Simulation summary

With PBEsol, we obtain for KLiS2 (P63/mmc) a lattice constant a of 4.744 Å, a lattice constant c of 9.265 Å, a density of 2.026 g/cm³ and a mean distance to the nearest neighbour of 2.569 Å.
Calculations on CeFeIrP$_{2}$ (I$\bar{4}$m2) with LDA yield a formation energy of -1.02 eV/atom.
With PBE, we obtain for MgCd3Te4 (P3m1) (+3% uniaxial strain along [11-20], other dimensions held) a mean distance to the nearest neighbour of 2.862 Å, a shortest distance from Cd to its first shell of neighbours of 2.871 Å and a longest distance from Cd to its first shell of neighbours of 2.891 Å.
Calculations on 10H-zinc sulphide (ε_[11$\bar{2}$0] = +1.5%, uniaxial) with PBEsol yield a calculated band gap of 2.04 eV. Measurements on unstrained ZnS (sphalerite, F-43m) find a band gap of 3.6 eV.
Calculations on Ga$_{3}$AlN$_{4}$ (P$\bar{4}$3m) (+3% (110) biaxial strain) with GFN1-xTB (tight binding) yield a volume of 13.3 Å³/atom.
Calculations on Ca$_{2}$SrP$_{2}$O$_{8}$ (R$\bar{3}$m) (ε_[0001] = +1.2%, uniaxial) with r²SCAN yield a mean electron effective mass of 1.52 m_e.
Calculations on KRbAu$_{2}$O$_{4}$ (Amm2) (-3% biaxial strain in (001), no Poisson relaxation) with HSE06@PBE yield a calculated band gap of 3.30 eV.
Calculations on PbSrHf$_{2}$O$_{6}$ (Fm$\bar{3}$m) with SevenNet-0 (machine-learned potential) yield a formation energy of -2.99 eV/atom.
With LDA, we obtain for cristobalite-like germanium diselenide (I$\bar{4}$2d) (ε_[100] = -0.8%, uniaxial) (remark: doubtful: it includes the strain energy of another functional's geometry) an energy relative to the unstrained cell of -1.100 meV/atom.
With PBE, we obtain for gray antimony (Sb) (ε_[11$\bar{2}$0] = -2%, uniaxial) a volume of 32.2 Å³/atom. When unstrained Sb (R-3m) is measured, the volume is 30.20 Å³/atom (diffraction).
With LDA, we obtain for PZT 50/50 (Pmm2) (+2% (010) biaxial strain) an energy relative to the unstrained cell of 6.645 meV/atom and a mean in-plane stress, positive in tension of 3.861 GPa.
Calculations on HfMoCN (P3m1) (-3.6% (0001) biaxial strain) with r²SCAN yield a strain normal to the (0001) plane of 3.376 %.
Calculations on Li$_{4}$Mn$_{3}$O$_{6}$ (P1) with PBE+U yield a net magnetic moment of 0.00 μB/atom.
Calculations on silica (C2) with r²SCAN+D4 yield a mean electron effective mass of 0.58 m_e. As measured, SiO2 (amorphous) has an electron mass of 0.5 m_e (film, tunnelling effective mass, thermally grown thin oxide, Fowler-Nordheim tunnelling).
Calculations on Mo$_{4}$Se$_{3}$Te$_{5}$ (Pm) with rev-vdW-DF2 yield a formation energy of -0.40 eV/atom.
Calculations on GaAlB$_{2}$N$_{4}$ (Pmm2) with rev-vdW-DF2 (remark: doubtful) yield a hole mass (harmonic mean over directions) of 1.164 m_e.